First-principles data

[TM] rock-salt HfC (Fm-3m): V/N = 12.3 Å³/atom
[vdW-DF] Mo3Al2GaSb3 (Fmm2): V/N = 18.5 Å³/atom
[HSE06] trigonal NbMoSi2 (P3m1): V/N = 15.3 Å³/atom
[rev-vdW-DF2] Zr2GaC MAX phase: V/N = 16.9 Å³/atom
[PBEsol] tetragonal YScIn2N4 (I-4m2), ε_biax = +3% in the (001) plane: V/N = 13.2 Å³/atom
[HSE06] cubic TiPdCuIn (F-43m): V/N = 15.7 Å³/atom
[GFN1-xTB (tight binding)] tetragonal InP (P42/mnm): V/N = 28.3 Å³/atom [experiment: InP (F-43m): volume = 25.41 Å³/atom (diffraction)]
[HSE12] TiHfZn4 (F-43m): V/N = 15.9 Å³/atom
[PBEsol] foordite (SnNb2O6): V/N = 12.9 Å³/atom [experiment: volume = 12.87 Å³/atom (diffraction)]
[PBEsol] AgHg2GaTe4 (I-42m), -1.2% biaxial strain in the (001) plane: V/N = 31.9 Å³/atom
[HSE06] tetragonal IrPtRu2Ni4Si4 (I4mm) (remark: doubtful: the cells may be in different spin or electronic states, so their differences needn't come from the stated change): V/N = 12.2 Å³/atom
[PET-OMAD-S (machine-learned potential)] Ca2Pd2Zn (Immm): V/N = 20.6 Å³/atom